- Sr$_2$CuO$_2$Br$_2$ in No. 139, cell and atomic positions from r²SCAN+U+rVV10: r²SCAN+U+rVV10 with independent particles and HSE06's gap, where absorption reaches 1 per μm (remark: by direct transitions alone, 0.66 eV above the indirect gap) computed optical gap 3.34 eV
- Zn$_2$P$_2$S$_6$ in No. 12, cell and ions relaxed in r2SCAN+rVV10: r²SCAN+rVV10 with independent particles and HSE06's gap, where absorption reaches 1 per μm (remark: by direct transitions alone, 0.46 eV above the indirect gap) computed optical gap 3.64 eV [experiment: optical gap = 3.3 eV (taking the gap as direct, at room temperature, from a Tauc plot of absorption, on a single crystal)]
- Nb3Se5Cl7 in P21/m, on the r2SCAN+rVV10 structure: r²SCAN+rVV10 with independent particles and HSE06's gap, where absorption reaches 1 per μm computed optical gap 2.44 eV [experiment: band gap = 1.49 eV (monoclinic, 300 K)]
- MgGa$_2$S$_4$ in No. 15, at the r²SCAN equilibrium geometry: r²SCAN with independent particles and G0W0's gap, where absorption reaches 1 per μm computed optical gap 4.06 eV
- cubic Y2O3 in Ia-3, on the r2SCAN structure: r²SCAN with independent particles and HSE06's gap, where absorption reaches 1 per μm computed optical gap 5.70 eV [experiment: band gap = 5.6 eV (approximate)]
- Na$_3$MoO$_4$Cl in No. 129, at the r²SCAN equilibrium geometry: G0W0 and the Bethe-Salpeter equation, for the lowest exciton, which may be dark or indirect computed optical gap 4.58 eV